Simulation summary

Compound & Symmetry & Case & measured & Functional & Remark & Result \\
\hline
hcp Hf & P6$_3$/mmc, No. 194 & - & shear modulus 55.8 GPa (hcp), Young's modulus 137 GPa (A3), C11 181 GPa (hexagonal, single crystal, 298 K), C12 77.2 GPa (α, hcp, single crystal, 298 K, adiabatic) & GGA-PBEsol & - & density of states within about 0.2 eV of the Fermi energy 0.819 states/eV per atom; average Fermi velocity 3.507 10⁵ m/s; shear modulus (VRH average) 56.77 GPa; E$_{Hill}$ 146.3 GPa; single-crystal elastic constant C11 190.4 GPa; single-crystal elastic constant C12 74.22 GPa \\
body-centered cubic Nb & - & - & - & GGA-PBEsol & - & density of states within about 0.2 eV of the Fermi energy 1.520 states/eV per atom; average Fermi velocity 5.638 10⁵ m/s \\
hcp Zn & P6$_3$/mmc, No. 194 & +2.4% biaxial strain in the (0001) plane, other dimensions held & - & GGA-PBEsol & doubtful: the average over energy may be far from the value at the Fermi level itself, and can even change the other way & density of states within about 0.2 eV of the Fermi energy 0.239 states/eV per atom \\
Cu3Au-type SnPt$_3$ & - & at 3 GPa & - & LDA & - & density of states within about 0.2 eV of the Fermi energy 0.294 states/eV per atom; average Fermi velocity 3.210 10⁵ m/s \\
TiTaNb2N4 & P4mm & - & - & r²SCAN+SOC & - & density of states within about 0.2 eV of the Fermi energy 0.432 states/eV per atom \\
tetragonal Al$_5$AgTa$_2$ & P4/mmm, No. 123 & - & - & r²SCAN & - & density of states within about 0.2 eV of the Fermi energy 0.532 states/eV per atom \\
hexagonal PtTe & P$\bar{6}$m2, No. 187 & - & - & r²SCAN & - & density of states within about 0.2 eV of the Fermi energy 0.567 states/eV per atom; average Fermi velocity 5.388 10⁵ m/s; isotropically averaged Drude plasma energy 5.363 eV; unscreened plasma energy in the basal plane 4.120 eV; bare c-axis plasma frequency ω$_p$,c 7.234 eV; ρ$_{0λ}$ averaged over transport directions 11.57 10⁻¹⁶ Ω m² \\
collapsed tetragonal Fe$_2$CaAs$_2$ & - & - & - & LDA & - & density of states within about 0.2 eV of the Fermi energy 0.470 states/eV per atom \\
HfAu2Al & Fm-3m & - & - & GGA-PBEsol & - & density of states within about 0.2 eV of the Fermi energy 0.307 states/eV per atom; shear modulus (VRH average) 25.49 GPa; E$_{Hill}$ 72.61 GPa; single-crystal elastic constant C11 175.2 GPa; single-crystal elastic constant C12 152.4 GPa; single-crystal elastic constant C44 43.27 GPa \\
B11 AgZr & P4/nmm, No. 129 & - & - & r²SCAN & - & density of states within about 0.2 eV of the Fermi energy 0.539 states/eV per atom; average Fermi velocity 5.056 10⁵ m/s; isotropically averaged Drude plasma energy 4.494 eV; unscreened plasma energy in the basal plane 4.637 eV; bare c-axis plasma frequency ω$_p$,c 4.192 eV; ρ$_{0λ}$ averaged over transport directions 13.36 10⁻¹⁶ Ω m² \\
rock-salt ScSe & Fm-3m & - & - & r²SCAN & - & density of states within about 0.2 eV of the Fermi energy 0.602 states/eV per atom; average Fermi velocity 6.647 10⁵ m/s; isotropically averaged Drude plasma energy 6.017 eV; ρ$_{0λ}$ averaged over transport directions 9.502 10⁻¹⁶ Ω m² \\
AlTi$_2$C MAX phase & P6$_3$/mmc, No. 194 & -2% biaxial strain in the (0001) plane & - & vdW-DF & - & density of states within about 0.2 eV of the Fermi energy 0.371 states/eV per atom \\
orthorhombic PdSr$_2$Se$_3$ & Immm, No. 71 & - & - & GGA-PBEsol & - & density of states within about 0.2 eV of the Fermi energy 0.474 states/eV per atom; shear modulus (VRH average) 22.71 GPa; E$_{Hill}$ 59.17 GPa; Poisson's ratio from the Hill-averaged bulk and shear moduli 0.303; polycrystalline longitudinal elastic wave velocity v$_l$ 3.834 km s⁻¹; transverse sound velocity v$_t$ of the polycrystalline aggregate 2.039 km s⁻¹ \\
antiperovskite CdNi$_3$N & - & - & - & GGA-PBEsol & - & density of states within about 0.2 eV of the Fermi energy 0.643 states/eV per atom; shear modulus (VRH average) 77.14 GPa; E$_{Hill}$ 206.4 GPa; single-crystal elastic constant C11 338.6 GPa; single-crystal elastic constant C12 149.2 GPa; single-crystal elastic constant C44 67.22 GPa \\
cubic LaSe & Fm$\bar{3}$m, No. 225 & on the lattice of LaTe & - & LDA (VWN) & - & density of states within about 0.2 eV of the Fermi energy 0.811 states/eV per atom; average Fermi velocity 5.226 10⁵ m/s \\
tetragonal AlNi & P4/mmm, No. 123 & on the lattice of NiZn & - & r²SCAN & - & density of states within about 0.2 eV of the Fermi energy 0.485 states/eV per atom; average Fermi velocity 6.226 10⁵ m/s; largest atomic spin magnetic moment 0.000 Bohr magnetons \\
Mo & Im-3m & - & plasma energy 7.5 eV; Mo (Im-3m): product of resistivity and mean free path 6.2 10⁻¹⁶ Ω m² (film, 295 K, by Fuchs' model, Fuchs-Sondheimer fit of resistivity against thickness) & GGA-PBE & - & density of states within about 0.2 eV of the Fermi energy 0.614 states/eV per atom; average Fermi velocity 8.069 10⁵ m/s; isotropically averaged Drude plasma energy 8.833 eV; ρ$_{0λ}$ averaged over transport directions 5.862 10⁻¹⁶ Ω m² \\
face-centered cubic Pd & - & +3.38% shear strain between [110] and [001] & unstrained Pd (Fm-3m): plasma energy 6.5 eV (crystalline, Drude fit) & AM05 & - & density of states within about 0.2 eV of the Fermi energy 2.081 states/eV per atom; average Fermi velocity 3.003 10⁵ m/s; isotropically averaged Drude plasma energy 7.556 eV; ρ$_{0λ}$ averaged over transport directions 4.042 10⁻¹⁶ Ω m²; strain energy per atom 3.891 meV per atom; shear stress 2.663 GPa \\
cubic ReO3 & Pm-3m & -3% biaxial strain in the (111) plane & - & AM05 & doubtful & density of states within about 0.2 eV of the Fermi energy 0.208 states/eV per atom \\
trigonal AlCuIr$_2$ & P3m1, No. 156 & - & - & r²SCAN & - & density of states within about 0.2 eV of the Fermi energy 0.794 states/eV per atom; average Fermi velocity 2.879 10⁵ m/s; shear modulus (VRH average) 120.2 GPa; E$_{Hill}$ 308.3 GPa; single-crystal elastic constant C11 432.6 GPa; single-crystal elastic constant C12 150.1 GPa \\
Heusler GaPd$_2$Hf & - & - & - & GGA-PBEsol & - & density of states within about 0.2 eV of the Fermi energy 0.570 states/eV per atom; average Fermi velocity 4.472 10⁵ m/s \\
HfNbTiN3 & I4mm & on the lattice of HfZrTiN3 & - & GGA-PBEsol & - & density of states within about 0.2 eV of the Fermi energy 0.376 states/eV per atom; isotropically averaged Drude plasma energy 7.058 eV; unscreened plasma energy in the basal plane 8.463 eV; bare c-axis plasma frequency ω$_p$,c 2.492 eV; ρ$_{0λ}$ averaged over transport directions 7.779 10⁻¹⁶ Ω m²; in-plane ρ$_0$ × λ (⊥ c) 5.568 10⁻¹⁶ Ω m² \\
YAg2B2C & I4/mmm & - & - & GGA-PBE & - & density of states within about 0.2 eV of the Fermi energy 0.249 states/eV per atom \\
trigonal AlCuAg & P3m1, No. 156 & on the lattice of PtCuAl & - & GGA-PBEsol & - & density of states within about 0.2 eV of the Fermi energy 0.299 states/eV per atom; average Fermi velocity 8.941 10⁵ m/s; isotropically averaged Drude plasma energy 7.724 eV; unscreened plasma energy in the basal plane 7.409 eV; bare c-axis plasma frequency ω$_p$,c 8.319 eV; ρ$_{0λ}$ averaged over transport directions 8.841 10⁻¹⁶ Ω m² \\
cubic Ga$_3$Rh & Pm$\bar{3}$m, No. 221 & - & - & GGA-PBE & - & density of states within about 0.2 eV of the Fermi energy 0.592 states/eV per atom \\
fcc Ir & - & +1.8% shear strain between [001] and [110] & Ir (Fm-3m): product of resistivity and mean free path 3.8 10⁻¹⁶ Ω m² (film, 295 K, by Fuchs' model, Fuchs-Sondheimer fit of resistivity against thickness) & RPBE & - & density of states within about 0.2 eV of the Fermi energy 0.984 states/eV per atom; average Fermi velocity 7.437 10⁵ m/s; isotropically averaged Drude plasma energy 10.31 eV; ρ$_{0λ}$ averaged over transport directions 3.751 10⁻¹⁶ Ω m²; strain energy per atom 3.807 meV per atom; shear stress 4.446 GPa \\
IrCuAl2 & P4/mmm & - & - & WC & - & density of states within about 0.2 eV of the Fermi energy 0.267 states/eV per atom; average Fermi velocity 7.228 10⁵ m/s \\
trigonal NbSiC$_2$ & P3m1, No. 156 & - & - & GGA-PBE & doubtful: the average over energy may be far from the value at the Fermi level itself, and can even change the other way & density of states within about 0.2 eV of the Fermi energy 0.383 states/eV per atom \\
SiTaC2 & R-3m & - & - & r²SCAN & - & density of states within about 0.2 eV of the Fermi energy 0.244 states/eV per atom; average Fermi velocity 6.951 10⁵ m/s; isotropically averaged Drude plasma energy 5.856 eV; unscreened plasma energy in the basal plane 5.593 eV; bare c-axis plasma frequency ω$_p$,c 6.348 eV; ρ$_{0λ}$ averaged over transport directions 10.78 10⁻¹⁶ Ω m² \\
tetragonal PtMo$_2$W & P4/mmm, No. 123 & - & - & LDA & - & density of states within about 0.2 eV of the Fermi energy 0.810 states/eV per atom; average Fermi velocity 6.056 10⁵ m/s \\
L12 Al$_3$Sc & - & +0.8% biaxial strain in the (111) plane & - & GGA-PBEsol & - & density of states within about 0.2 eV of the Fermi energy 0.336 states/eV per atom; average Fermi velocity 7.022 10⁵ m/s; isotropically averaged Drude plasma energy 5.717 eV; unscreened plasma energy in the basal plane 5.709 eV; bare c-axis plasma frequency ω$_p$,c 5.733 eV; ρ$_{0λ}$ averaged over transport directions 13.23 10⁻¹⁶ Ω m² \\
hexagonal NbTaC$_2$ & P$\bar{6}$m2, No. 187 & - & - & vdW-DF-C09 & - & density of states within about 0.2 eV of the Fermi energy 0.818 states/eV per atom; average Fermi velocity 3.564 10⁵ m/s \\